Benchmark for cubic perovskite LiBaF3

Bulk modulus. Experiment gives 74.24 GPa (cubic, 293 K, adiabatic, from single-crystal elastic constants, ultrasonic pulse) and 75.9 GPa (powder, equation of state from high-pressure diffraction). Calculations give 79.69 GPa with DFT-PBEsol, 80 GPa with DFT-r2SCAN, 67.53 GPa with SevenNet-0+D3(BJ) (machine-learned potential) and 70.72 GPa with PBE+D3.

Shear modulus. Experiment gives 45.9 GPa (Voigt average of measured elastic constants) and 45.78 GPa (cubic, 293 K, Hill average of single-crystal elastic constants, ultrasonic pulse). Calculations give 38.51 GPa with SevenNet-0+D3(BJ) (machine-learned potential), 43.08 GPa with PBE+D3, 49 GPa with DFT-r2SCAN and 47.75 GPa with DFT-PBEsol.

Density. In the lab it is 5.237 g/cm³ (single crystal, 293 K, X-ray density). Calculations give 5.29 g/cm³ with DFT-r2SCAN, 5.403 g/cm³ with DFT-PBEsol, 5.37 g/cm³ with r2SCAN0, 5.09 g/cm³ with DFT-PBE, 5.38 g/cm³ with r2SCAN+rVV10, 5.25 g/cm³ with PBE0 and 5.24 g/cm³ with DFT-HSE06.